DFT results

r2SCAN+rVV10 shifted to the HSE06 gap predicts that CuF2·2H2O (C2/m, no. 12) has a refractive index at long wavelengths of 1.50, an electronic permittivity of 2.25, a refractive index at 589 nm of 1.51, a birefringence at long wavelengths of 0.145, a birefringence at 589 nm of 0.152 and a Abbe number of 70. Measurements on it find a refractive index of 1.522 (powder, at 589 nm, middle principal value, grain immersion).